Computed values

Q: What does r2SCAN, of the electrons alone, at long wavelengths give for RbAu$_2$PO$_4$ in I$\bar{4}$2d?
A: The birefringence Δn is 0.083 and the index of refraction (n) is 1.485.

Task: estimate the HSEsol, of the electrons alone, at long wavelengths result for AgHg3Cl3 in P4/mmm.
Answer: birefringence Δn 1.365 and index of refraction (n) 2.484

Task: estimate the HSE06, of the electrons alone, at long wavelengths result for rock-salt calcium monotelluride in Fm$\bar{3}$m.
Answer: birefringence Δn 0.000 and index of refraction (n) 2.398

Q: What does r2SCAN, of the electrons alone, at long wavelengths give for 4H-carborundum in P6$_3$mc?
A: The birefringence Δn is 0.049 and the index of refraction (n) is 2.574.
As measured, it has a refractive index of 2.7 (4H). As measured, SiC (4-layer polytype, P63mc) has a size of the birefringence of 0.0543 (doped, at 584 nm, interference fringes in a prism).

Q: What does r2SCANh, of the electrons alone, at long wavelengths give for CuAlAs$_2$ in P$\bar{4}$2$_1$m?
A: The birefringence Δn is 0.010 and the index of refraction (n) is 3.462.

Task: estimate the HSE06, on the structure from r2SCAN, of the electrons alone, at long wavelengths result for TiNbVO$_6$ in P2$_1$.
Answer: birefringence Δn 0.107 and index of refraction (n) 2.386

Q: What does r2SCAN, of the electrons alone, at long wavelengths give for LiYMgWN$_4$ in I$\bar{4}$?
A: The birefringence Δn is 0.133 and the index of refraction (n) is 2.457.

Q: What does r2SCAN, of the electrons alone, at long wavelengths give for Ti$_2$GeO$_6$ in Pnnm?
A: The birefringence Δn is 0.276 and the index of refraction (n) is 2.411.

Task: estimate the r2SCANh, of the electrons alone, at long wavelengths result for TiGeWO$_6$ in Cc.
Answer: birefringence Δn 0.212 and index of refraction (n) 2.431

Task: estimate the HSE06, of the electrons alone, at long wavelengths result for titanium(IV) oxide in P$\bar{3}$1m.
Answer: birefringence Δn 0.118 and index of refraction (n) 2.511
In experiments on TiO2 (anatase, I41/amd), the refractive index is 2.55 (visible). In experiments on TiO2 (rutile, P42/mnm), the size of the birefringence is 0.287 (at 589 nm).